DFT results

crystal & symmetry & case & method & remark & result & measured \\
\hline
SrCuSb & P63/mmc & - & PBEsol+D3(BJ) & - & calculated band gap 0.00 eV & - \\
Na2Ba2H3F3 & P-4m2 & at 3 GPa & GW (G0W0 from PBE) & - & calculated band gap 5.74 eV & - \\
Ge2CO6 & C2 & +4.5% shear strain between [010] and [100] & r2SCAN meta-GGA & - & CBM effective mass 0.52 mₑ & - \\
ilmenite-type MnSnO3 & - & -1.5% biaxial strain in the (0001) plane & mBJ & - & net magnetic moment μ 0.00 μB per atom & - \\
Al2TeSe & R3m & - & DFT-LDA & - & E_form -0.47 eV per atom & - \\
CdB4Ga & Pmmm & - & PET-MAD-S 1.6 (machine-learned potential) & - & lowest optical phonon frequency at Γ (imaginary shown as negative) -51.18 cm⁻¹ & - \\
KNaGa2O4 & P1 & - & GGA-PBEsol & - & volume per atom 11.4 Å³ per atom & - \\
ZnSnP2 & Pmn21 & - & DFT-LDA & - & relative energy vs. I-42d ordering 51.06 meV/atom & - \\
Nb3V2CN4 & Amm2 & +1.5% biaxial strain in the (010) plane & GGA-PBEsol & - & density of states within about 0.2 eV of the Fermi energy 0.407 states/eV per atom; strain-induced change in total energy 9.329 meV/atom; half-trace of the in-plane stress tensor (compression negative) 10.32 GPa & - \\
InAl3N4 & Pm & +1.5% biaxial strain in the (001) plane & HSE06@PBE & - & calculated band gap 3.10 eV & - \\
HfZrO4 & Pc & +1.5% biaxial strain in the (100) plane, other dimensions held & GGA-PBE & - & avg. NN distance rNN 2.071 angstrom; shortest Zr nearest-neighbour distance 2.054 angstrom; maximum distance from Zr to its first-shell neighbors 2.384 angstrom & - \\
Al5As2Sb3 & I-4m2 & +1.5% biaxial strain in the (001) plane & GGA-PBEsol & - & a 4.292 angstrom; c lattice constant 29.34 angstrom; D_calc 3.994 g/cc; avg. NN distance rNN 2.576 angstrom; shortest Sb nearest-neighbour distance 2.651 angstrom; maximum distance from Sb to its first-shell neighbors 2.654 angstrom & - \\
ZrTi3O8 & C2/m & -2% biaxial strain in the (001) plane & rigid-ion Morse (force field) & - & volume per atom 10.8 Å³ per atom & - \\
RbNiV2O7 & P2/c & - & r2SCAN meta-GGA & - & net magnetic moment μ 0.09 μB per atom & - \\
La3Ni8B4C2 & Fmmm & - & GGA-PBE & - & a 5.151 angstrom; unit-cell edge length b 9.554 angstrom; c lattice constant 16.74 angstrom & - \\
NaNbN2 & R-3m & - & r2SCAN meta-GGA & - & calculated band gap 1.30 eV & - \\
TiWO5 & I4mm & - & PET-MAD-S 1.6 (machine-learned potential) & without LO-TO splitting & maximum zone-center phonon frequency (no LO-TO splitting) 1023 cm⁻¹ & - \\
CdSn3O4 & P4mm & - & r2SCAN meta-GGA & - & directional harmonic mean hole mass ⟨1/mh*⟩⁻¹ 0.902 mₑ & - \\
CdCu3O4 & Pm & - & GGA-PBEsol & - & density of states within about 0.2 eV of the Fermi energy 0.700 states/eV per atom & - \\
Al4In7GaN12 & P3m1 & - & PET-OMat-S (machine-learned potential) & - & arithmetic mean of the Voigt and Reuss shear moduli 70.18 GPa; VRH Young's modulus 180.4 GPa; elastic constant C11 246.3 GPa; elastic constant C12 88.99 GPa; elastic constant C13 73.73 GPa; elastic constant C33 298.2 GPa & - \\
SnTi2MoS8 & P3m1 & - & optB88-vdW & - & volume per atom 20.1 Å³ per atom & - \\
L10 MnNi & P4/mmm & at 9 GPa & GGA-PBE & doubtful: the run may have ended in a false, metastable or unconverged electronic or spin state & a 2.488 angstrom; c lattice constant 3.567 angstrom; D_calc 8.543 g/cc; avg. NN distance rNN 2.488 angstrom; shortest Mn nearest-neighbour distance 2.488 angstrom; maximum distance from Mn to its first-shell neighbors 2.505 angstrom & MnNi (P4/mmm) at ambient pressure: a = 2.61, c = 3.49 Å (diffraction) \\
CaVGeO5 & C2/c & - & r2SCAN meta-GGA & - & maximum atom-resolved spin moment 1.010 μ_B & - \\
Cd4HgSe5 & P3m1 & - & r2SCAN meta-GGA & - & a 4.351 angstrom; c lattice constant 35.48 angstrom; D_calc 5.965 g/cc; avg. NN distance rNN 2.662 angstrom; shortest Se nearest-neighbour distance 2.657 angstrom; maximum distance from Se to its first-shell neighbors 2.685 angstrom & - \\
Hf2ZrCN2 & C2/m & Immm order & PET-OMat-S (machine-learned potential) & - & relative energy vs. Imm2 ordering 1.446 meV/atom & - \\
SiGe3 & P-4m2 & +3.6% biaxial strain in the (001) plane, other dimensions held & SevenNet-l3i5 (machine-learned potential) & - & lowest optical phonon frequency at Γ (imaginary shown as negative) 104.8 cm⁻¹ & - \\
PtPd2NiSi4 & Pm & - & DFT-LDA & - & density of states within about 0.2 eV of the Fermi energy 0.279 states/eV per atom & - \\
InGaSe2 & P-6m2 & - & PBE+D3(BJ) & without LO-TO splitting & maximum zone-center phonon frequency (no LO-TO splitting) 288 cm⁻¹ & - \\
t-Se & - & -1.2% biaxial strain in the (0001) plane & r2SCAN+rVV10 & - & lowest optical phonon frequency at Γ (imaginary shown as negative) 112.8 cm⁻¹ & - \\
NiTiO2Br2 & - & freestanding sheet & GGA-PBEsol & doubtful & IP 5.90 eV & - \\
CsRbTl2Cl6 & F-43m & - & r2SCAN meta-GGA & - & volume per atom 34.5 Å³ per atom & - \\
SmB5P & P4mm & +3.6% uniaxial strain along [001] & SevenNet-0 (machine-learned potential) & - & strain-induced change in total energy 1.802 meV/atom; uniaxial stress (+ tensile, − compressive) 1.809 GPa & - \\